{"compound": "Pb2Ge5Si5", "space_group": "Pm", "method": "DFT-PBE", "remark": "doubtful: it includes the strain energy of another functional's geometry", "formation energy per atom [eV per atom]": 0.2}
{"compound": "O6Si2Sn", "space_group": "C2", "method": "DFT-PBEsol", "calculated band gap [eV]": 3.2}
{"compound": "LiGaF4", "space_group": "R-3m", "method": "DFT-PBE", "remark": "doubtful", "harmonic mean of the directional hole effective masses [m_e]": 3.140}
{"compound": "C2NbTa", "space_group": "R-3m", "method": "DFT (LDA)", "remark": "doubtful: it includes the strain energy of another functional's geometry", "formation energy per atom [eV per atom]": -0.7}
{"compound": "Si2Sn", "space_group": "I-4m2", "system": "biaxially strained by -2.25% in the (001) plane", "method": "HSE06@PBE", "remark": "doubtful: the step to a band edge, which was taken from another method's bands, may not hold here", "calculated min. direct gap [eV]": 0.858}
{"compound": "LiBiF6", "space_group": "R-3", "experiment": "a = 5.181, c = 13.99 Å (diffraction)", "method": "DFT-PBEsol", "unit cell dimension a [Å]": 5.187, "unit-cell edge length c [Å]": 14.05, "crystal density [g/cc]": 5.021, "average nearest-neighbour interatomic distance [Å]": 2.020}
{"compound": "CGe2Si", "space_group": "Pmm2", "system": "pressurized to 7.5 GPa", "method": "DFT-PBEsol", "mean atomic volume [Å³/atom]": 16}
{"compound": "FMnO3Se", "space_group": "P21/c", "method": "DFT (r2SCAN)", "magnetic moment [μ_B/atom]": 0.7}
{"compound": "half-Heusler ScAuSn", "space_group": "F-43m", "system": "+3% uniaxial strain along [001]", "method": "DFT-PBEsol", "strain energy Es [meV atom⁻¹]": 5.645, "uniaxial stress σ (positive in tension) [GPa]": 2.688}
{"compound": "Co3Pt2Cu3", "space_group": "P4mm", "method": "AM05", "mean density of states in a window of roughly ±0.2 eV centred on EF [states/eV per atom]": 0.867, "spin polarization around the Fermi energy [%]": -57.69, "largest single-site spin moment (m_max) [μ_B]": 1.837}
{"compound": "BiIW", "space_group": "P-6m2", "system": "pressurized to 1 GPa", "method": "rev-vdW-DF2", "unit cell dimension a [Å]": 3.380, "unit-cell edge length c [Å]": 15.13, "crystal density [g/cc]": 11.54, "average nearest-neighbour interatomic distance [Å]": 2.860, "shortest W nearest-neighbour distance [Å]": 2.825, "maximum first-shell bond length around tungsten [Å]": 2.895}
{"compound": "As3In7P4", "space_group": "Cm", "system": "biaxially strained by +2.4% in the (001) plane", "method": "DFT-PBEsol", "mean atomic volume [Å³/atom]": 27}
{"compound": "CGe3Ru4", "space_group": "R3", "method": "DFT-PBEsol", "formation energy per atom [eV per atom]": 0.0}
{"compound": "1T'-TaTe2", "space_group": "C2/m", "system": "under uniaxial strain of -4.5% in the [100] direction", "method": "DFT (r2SCAN)", "mean density of states in a window of roughly ±0.2 eV centred on EF [states/eV per atom]": 0.321}
{"compound": "BaHfO6SrTi", "space_group": "F-43m", "method": "DFT-PBEsol", "remark": "doubtful", "harmonic mean of the directional hole effective masses [m_e]": 1.171}
{"compound": "MoSe4W", "system": "2D slab", "method": "WC", "calculated min. direct gap [eV]": 1.560}